DFT results

Calculations on W4S3Se5 (space group P3m1) (P3m1 order with 15% unlike pairs) with PET-OMAD-S+D3(BJ) (machine-learned potential) yield a volume of 18 Å³/atom. Calculations on tetragonal Ga₂InP₃ (space group I4̄m2, No. 119) (under uniaxial strain of -3.6% in the [100] direction) with PBEsol (remark: doubtful) yield a mean electron mass of 0.10 m_e. With PBE+D3(BJ), we obtain for γ-germanium nitride (space group Fd3̄m, No. 227) (biaxial ε_∥ = +0.75%, (001) plane) a volume of 10 Å³/atom. Calculations on rhombohedral InSc₆N₇ (space group R3̄m, No. 166) (biaxial ε_∥ = -1%, (0001) plane) with SevenNet-0 (machine-learned potential) yield an energy relative to the unstrained cell of 2.630 meV/atom and a mean in-plane stress, positive in tension of -3.629 GPa. With HSE06@PBE, we obtain for monoclinic Ga₅InSe₆ (space group Cm, No. 8) a theoretical smallest direct gap of 1.522 eV. With PBEsol, we obtain for trigonal SnSi₄C₅ (space group P3m1, No. 156) (biaxial ε_∥ = -2.4%, (0001) plane) a volume of 11 Å³/atom. Calculations on orthorhombic MoWS₄ (space group Pmma, No. 51) (under 2 GPa pressure) with PBE+D3(BJ) yield a lattice constant a of 11.84 Å, a lattice constant b of 3.135 Å, a lattice constant c of 5.431 Å, a density of 6.721 g/cm³, a mean distance to the nearest neighbour of 2.396 Å and a shortest distance from S to its first shell of neighbours of 2.394 Å. Calculations on stishovite (silica) (space group P4₂/mnm, No. 136) with HSE06 yield a theoretical smallest direct gap of 7.090 eV. In experiments on it, the optical gap is 8.75 eV (single crystal, 290 K, optical absorption threshold). Calculations on rhombohedral InScY₂N₄ (space group R3m, No. 160) with LDA (VWN) yield a mean electron mass of 0.37 m_e. Calculations on orthorhombic Fe₂Tb₃Si₇ (space group Cmmm, No. 65) with PBE yield an energy of formation of -0.6 eV/atom. With optB88-vdW, we obtain for triclinic NbTaLi₈K₂O₁₀ (space group P1, No. 1) (biaxial ε_∥ = +1.6%, (010) plane) (remark: doubtful) a mean electron mass of 5.25 m_e. Calculations on orthorhombic AlAg (space group Cmmm, No. 65) with r2SCAN+D3(BJ) yield a density of states within about 0.2 eV of the Fermi level of 0.249 states/eV per atom and a mean Fermi velocity of 10.93 10⁵ m/s. Calculations on tetragonal Hf₂InCsO₆ (space group P4/mmm, No. 123) with r2SCAN yield a theoretical smallest direct gap of 0.868 eV. Calculations on trigonal PtHfCl₆ (space group P312, No. 149) (under 3 GPa pressure) with PBE+D3(BJ) yield a lattice constant a of 5.932 Å, a lattice constant c of 5.538 Å, a density of 5.767 g/cm³, a mean distance to the nearest neighbour of 2.454 Å and a mean distance from the Pt site to its 6 nearest neighbours of 2.505 Å. With PBE, we obtain for Mn2PdZn (space group P4/mmm) (remark: not the ground state) a lattice constant a of 3.122 Å, a lattice constant c of 6.023 Å, a density of 7.970 g/cm³, a mean distance to the nearest neighbour of 2.664 Å, a shortest distance from Pd to its first shell of neighbours of 2.688 Å and a longest distance from Pd to its first shell of neighbours of 3.122 Å. With Stillinger-Weber (force field), we obtain for HgZn2SeTe2 (space group P3m1) (+1.5% biaxial strain in the (10-10) plane) an energy relative to the unstrained cell of 3.262 meV/atom and a mean in-plane stress, positive in tension of 1.243 GPa. With r2SCAN, we obtain for NaLaSn2O6 (space group Amm2) a theoretical band gap of 2.4 eV. Calculations on monoclinic NiCo₆W₃Nb₃ (space group Cm, No. 8) with LDA yield a density of states within about 0.4 eV of the Fermi level of 1.127 states/eV per atom. Calculations on tetragonal AlScY₂O₆ (space group P4/mmm, No. 123) (lattice parameters set to Bi₂ScAlO₆ values) with PBE (remark: doubtful) yield a hole mass (harmonic mean over directions) of 1.084 m_e. With PET-MAD-S 1.6 (machine-learned potential), we obtain for orthorhombic WTi (space group Cmmm, No. 65) (shear strain of +3.6% between the [010] and [100] directions) an energy relative to the unstrained cell of 5.210 meV/atom and a shear stress of 2.901 GPa. Calculations on orthorhombic ScTaO₄ (scandium tantalate) (space group Pbcn, No. 60) with MACE-MPA-0 (machine-learned potential) yield a bulk modulus of 194 GPa. Calculations on ZnGeN2 (space group R3m) with PET-OMat-S (machine-learned potential) yield an elastic constant C44 of 69.34 GPa. With GFN1-xTB (tight binding), we obtain for orthorhombic Ti₃HfO₈ (space group Immm, No. 71) (biaxial ε_∥ = +1.5%, (001) plane) a volume of 10 Å³/atom. With LDA, we obtain for trigonal TiSnS₄ (space group P3m1, No. 156) (remark: doubtful: the gap is so narrow that the bands may be inverted) a mean electron mass of 0.69 m_e. With PBE, we obtain for hexagonal AlCo₃YSi (space group P6₃/mmc, No. 194) a volume of 14 Å³/atom. With PBEsol, we obtain for RhCo3 (space group Pm-3m) a net moment of 1.5 μB/atom. With PBEsol, we obtain for HfZr3O8 (space group C2/m) (at 4 GPa) a mean electron mass of 0.76 m_e. With r2SCAN, we obtain for orthorhombic RuSrSe₃ (space group Imma, No. 74) (remark: doubtful: it includes the strain energy of another functional's geometry) an energy of formation of -0.8 eV/atom. Calculations on In6SbAs2P3 (space group P31m) (+1% biaxial strain in the (0001) plane) with PET-MAD-S 1.6 (machine-learned potential) yield a lowest optical phonon at the zone centre (negative if imaginary) of 48.62 cm⁻¹. With revPBE, we obtain for tetragonal RuTiSr₂O₆ (space group I4/m, No. 87) (remark: doubtful: it includes the strain energy of another functional's geometry) an energy of formation of -2.5 eV/atom. Calculations on tetragonal SnZnO₂ (space group P4mm, No. 99) (under 2 GPa pressure) with LDA yield a hole mass (harmonic mean over directions) of 0.694 m_e. Calculations on hexagonal NbTaN₂ (space group P6̄, No. 174) with PBE yield a density of states within about 0.4 eV of the Fermi level of 0.125 states/eV per atom.